Computed values

| Compound | Symmetry | Case | Functional | Result | experiment |
|---|---|---|---|---|---|
| monoclinic Ni4SiGe3 | Pm | biaxially strained by +2% in the (100) plane | DFT-PBEsol | average DOS within approximately ±0.2 eV of the Fermi level 0.313 states/eV per atom; mean in-plane stress (negative in compression) 4.019 GPa | - |
| trigonal CaCd2P2 | P-3m1 | uniaxial strain ∥ [11-20]: -0.8% | HSE06@PBE | calculated energy band gap 1.67 eV | unstrained CaCd2P2 (P-3m1): band gap = 1.58 eV (powder, photoluminescence) |
| cubic NaSrHg2 | Fm-3m | - | PBE+rVV10L | average DOS within approximately ±0.2 eV of the Fermi level 0.871 states/eV per atom; ⟨vF⟩ 5.451 10⁵ m/s | - |
| osbornite (TiN) | - | - | PW91 | formation energy per atom -1.80 eV atom⁻¹ | formation enthalpy = -338 kJ/mol, or -1.75 eV/atom (cubic, 298 K) |
| monoclinic Ga7AlP6Sb2 | Pm | biaxially strained by -2% in the (001) plane | MACE-MPA-0 (machine-learned potential) | strain energy per atom 6.870 meV/atom; mean in-plane stress (negative in compression) -2.412 GPa | - |
| cubic CdS | F-43m | - | DFT-r2SCAN | volume 25.4 Å³/atom | volume = 24.81 Å³/atom (diffraction) |
| CdHfSi2O7 | C2 | -2.4% biaxial strain in the (100) plane, other dimensions held | DFT-PBEsol | average nearest-neighbor distance ⟨dNN⟩ 1.705 Å; distance from cadmium to the closest atom in its first coordination shell 2.166 Å; longest Cd–X distance (X = first-shell neighbor) 2.223 Å | - |
| orthorhombic Sr2ScTaO6 | Pmm2 | - | DFT-HSE06 | calculated energy band gap 2.81 eV | - |
| NiO | - | sheet, +2% biaxial strain in its plane | MS2 | average DOS within approximately ±0.2 eV of the Fermi level 0.528 states/eV per atom; spin polarization near EF -47.15 %; largest atomic spin magnetic moment 1.126 μB; strain energy per atom 17.12 meV/atom; mean in-plane 2D stress (positive = tensile) 3.703 N/m | - |
| hexagonal CoSi | P63/mmc | - | DFT-PBEsol | volume 14.4 Å³/atom | - |
| cubic BaCo3Mn4O12 | Im-3 | - | PBE+U | largest atomic spin magnetic moment 3.810 μB | - |
| MgZnO2 | P-6m2 | -0.5% biaxial strain in the (10-10) plane | DFT-r2SCAN | volume 11.1 Å³/atom | - |